beta-CCuNS (P6_3mc) was studied in GGA-PBEsol, where its volume equals 16.6 Å³/atom. Measurements on CCuNS (Pbca) find a volume of 16.53 Å³/atom (diffraction).
Within PBEsol+D3(BJ)-ATM, tetragonal carbon dioxide (CO2) (P4_2/mnm) is found to have a volume of 15.0 Å³/atom. As measured, CO2 (Pa-3) has a volume of 14.82 Å³/atom (150 K, diffraction).